First-principles data

Within PET-OMat-S (machine-learned potential), rhombohedral CNbSiTi (R3m) is found to have a bulk modulus of 165 GPa.
Within MACE-MPA-0 (machine-learned potential), Fe2NiPtB4 (Pm) is found to have a bulk modulus of 256 GPa.
tetragonal ordered Mg$_{0.8}$Zn$_{0.2}$O (I4/mmm) was studied in rigid-ion Morse (force field), where its bulk modulus equals 172 GPa.
rock-salt PbSe (Fm-3m) was studied in r²SCAN, where its bulk modulus equals 54 GPa. Measurements on PbSe (Fm-3m) find a bulk modulus of 54.1 GPa.
Within GGA-PBEsol, cubic CaPt$_2$ (Fd$\bar{3}$m) (on the lattice of CaAl2) is found to have a bulk modulus of 73 GPa.
Within GGA-PBEsol, orthorhombic K$_2$O$_2$Pd (Immm) is found to have a bulk modulus of 57 GPa.
Within PET-OMat-S (machine-learned potential), hexagonal AgAuIn$_2$Pd$_2$ (P$\bar{6}$m2) is found to have a bulk modulus of 102 GPa.
Within GGA-PBE, BC8 Si is found to have a bulk modulus of 84 GPa. Experiment gives it a bulk modulus of 117 GPa (Si-III (bc8), pressure derivative fixed at 5, compression).
Within PW91, cubic Li$_3$Pb (Fm$\bar{3}$m) is found to have a bulk modulus of 26 GPa.
TiMoAl6 (C2/m) was studied in EAM (force field) (remark: doubtful: it relaxed to a cell whose proportions differ from the given one's by over 8%), where its bulk modulus equals 51 GPa.
Ba2VRuO6 (P4/mmm) was studied in PET-OMat-S (machine-learned potential), where its bulk modulus equals 156 GPa.
tetragonal ordered Zn$_{0.5}$Cd$_{0.5}$O (P4/mmm) was studied in GGA-PBEsol, where its bulk modulus equals 161 GPa.
Within PET-MAD-S 1.6 (machine-learned potential), tetragonal O$_3$W (P4/nmm) is found to have a bulk modulus of 147 GPa. In the lab, O3W (P21/c) shows a bulk modulus of 27 GPa.
Within GGA-PBEsol, Mg (Fm-3m) is found to have a bulk modulus of 37 GPa. Experimentally, Mg (phase not stated) has a bulk modulus of 36.4 GPa (140 K).
wurtzite AsGa was studied in GGA-PBE, where its bulk modulus equals 61 GPa. As measured, AsGa (cubic, F-43m) has a bulk modulus of 75 GPa.
cubic Laves phase HfZn$_2$ was studied in r²SCAN, where its bulk modulus equals 122 GPa.
Within SevenNet-l3i5 (machine-learned potential), tetragonal Ca$_5$OSe$_4$ (I4/mmm) is found to have a bulk modulus of 48 GPa.
Within GGA-PBEsol, monoclinic As$_2$Ga$_6$PSb$_3$ (Pm) is found to have a bulk modulus of 60 GPa.
HfGeSi (Fdd2) was studied in PET-MAD-S 1.6 (machine-learned potential), where its bulk modulus equals 117 GPa.
Within MACE-MPA-0 (machine-learned potential), hexagonal Br$_2$N$_2$NbSc (P$\bar{6}$m2) is found to have a bulk modulus of 61 GPa.
Within r²SCAN, hexagonal Si$_2$W is found to have a bulk modulus of 238 GPa. In the lab, Si2W (I4/mmm) shows a bulk modulus of 222 GPa.
rhombohedral ordered Cd$_{0.5}$Zn$_{0.5}$SnO$_3$ (R3) was studied in GGA-PBE, where its bulk modulus equals 126 GPa.
Within DFT-LDA, LaSe (Fm-3m) (on the lattice of LaS) is found to have a bulk modulus of 131 GPa. Experimentally, unstrained LaSe (Fm-3m) has a bulk modulus of 74 GPa.
Within r²SCAN+SOC, orthorhombic BiIO$_2$Sr (Cmcm) is found to have a bulk modulus of 41 GPa.
3C-SiC (F-43m) was studied in r²SCAN, where its bulk modulus equals 227 GPa. In the lab, it shows a bulk modulus of 210 GPa (β (cubic)).
monoclinic Al$_2$AsGaSb$_2$ (Cm) was studied in GGA-PBEsol, where its bulk modulus equals 58 GPa.
orthorhombic Al$_4$NP$_3$ (Amm2) was studied in DFT-LDA, where its bulk modulus equals 100 GPa.
Within EAM (force field), orthorhombic AuCoFe$_3$Pd (Amm2) is found to have a bulk modulus of 157 GPa.
Sc2O2Se (I4/mmm) was studied in AM05, where its bulk modulus equals 101 GPa.
Within MACE-MPA-0 (machine-learned potential), hexagonal CrMoN$_2$ (P$\bar{6}$m2) (remark: not the ground state) is found to have a bulk modulus of 305 GPa.
Within PET-MAD-S 1.6 (machine-learned potential), rhombohedral LaN$_5$Y$_4$ (R$\bar{3}$m) is found to have a bulk modulus of 145 GPa.
In2NAs (P-4m2) was studied in r²SCAN, where its bulk modulus equals 86 GPa.